DFT results

* TiSiO$_4$ (F$\bar{4}$3m, No. 216): GGA-PBEsol cell volume per atom 21 Å³ per atom
* BiSbSeTe$_2$ (Cm, No. 8): LDA cell volume per atom 30 Å³ per atom
* lead ruthenium tantalum oxide Pb$_2$RuTaO$_6$ (Pmm2, No. 25): AM05 cell volume per atom 13 Å³ per atom
* copper fluoride CuF$_2$, 2D sheet, +2.4% biaxial strain in its plane: PBEsol+U hole conductivity effective mass (directional harmonic mean) 1.919 m_e, largest on-site spin moment 0.789 μB
* marcasite-type RuTe$_2$: PBE0@PBE theoretical energy gap 1.6 eV [experiment: RuTe2 (phase not stated): band gap = 0.25 eV]
* BiSbS$_3$, 2D sheet, on the lattice of BiSbSe3: PBE0@PBE theoretical energy gap 1.7 eV
* iron cobalt zinc carbide Fe$_3$Co$_3$Zn$_2$C$_2$ (P4mm, No. 99), +1% biaxial strain in the (001) plane: SevenNet-l3i5 (machine-learned potential) cell volume per atom 11 Å³ per atom
* indium gallium aluminum oxide InGa$_2$AlO$_6$ (Cm, No. 8), -0.75% biaxial strain in the (010) plane: GGA-PBEsol maximum first-shell O–neighbour separation r$_{max}$ 2.146 Å, perpendicular strain ε$_⊥$ along the (010) normal 0.456 %
* ordered Al$_{0.5}$Ga$_{0.5}$As (P3m1, No. 156), on the lattice of AlGaP2: LDA electron effective mass 0.24 m_e
* Na2Ni2F7 (Imma): PBE+U unit cell dimension a 7.236 Å, lattice parameter b 10.28 Å, lattice parameter c 7.477 Å
* Eu3Co3Ga (Cmcm): PBE+U largest on-site spin moment 6.820 μB
* wurtzite ZnSe (P63mc): PBEsol+D3 cell volume per atom 22 Å³ per atom [experiment: volume = 22.39 Å³/atom (diffraction)]
* lanthanum gadolinium tungsten nitride LaGdW$_2$N$_6$ (Amm2, No. 38): PBE+U unit cell dimension a 3.873 Å, lattice parameter b 7.795 Å, lattice parameter c 8.822 Å
* LuSi2NbO8 (I-4m2), +3.6% biaxial strain in the (100) plane, other dimensions held: GGA-PBEsol strain energy E$_s$ 44.40 meV/atom, mean in-plane stress (negative in compression) 17.27 GPa
* CdCr2P2O10 (Fddd): PBE+U net spin moment 0.3 μB per atom
* delta2-MoN, -0.8% biaxial strain in the (11-20) plane: GGA-PBEsol density of states within about 0.2 eV of the Fermi energy 0.455 states/eV per atom, mean Fermi velocity ⟨v$_F$⟩ 7.068 10⁵ m/s, strain energy E$_s$ 3.228 meV/atom, mean in-plane stress (negative in compression) -6.285 GPa
* PbSi2Ge3 (C2221): GGA-PBE E$_{form}$ 0.2 eV per atom
* Hf$_2$GeSiO$_8$ (I$\bar{4}$, No. 82), +1.6% biaxial strain in the (001) plane: LAK theoretical minimum direct band gap 5.349 eV
* niobium titanium molybdenum sulfide NbTi$_2$MoS$_8$ (P$\bar{6}$m2, No. 187): LDA density of states within about 0.4 eV of the Fermi energy 0.421 states/eV per atom
* Ga$_4$Te$_2$SeS (P3m1, No. 156): MACE-MPA-0+D3(BJ) (machine-learned potential) cell volume per atom 26 Å³ per atom
* B$_2$NP (P$\bar{6}$m2, No. 187): r2SCAN+rVV10 hole conductivity effective mass (directional harmonic mean) 0.118 m_e
* ordered Zr$_{0.5}$Ti$_{0.5}$N (P4/mmm, No. 123): GGA-PBEsol elastic-constant Debye temperature T$_D$ 775.2 K
* Rh-Pt compound RhPt$_2$ (P$\bar{3}$m1, No. 164): GGA-PBEsol density of states within about 0.2 eV of the Fermi energy 1.927 states/eV per atom, mean Fermi velocity ⟨v$_F$⟩ 3.519 10⁵ m/s
* defect chalcopyrite CdGa2Se4 (I-4), -0.5% biaxial strain in the (001) plane: GGA-PBE cell volume per atom 27 Å³ per atom [experiment: unstrained CdGa2Se4 (I-4): volume = 25.28 Å³/atom (diffraction)]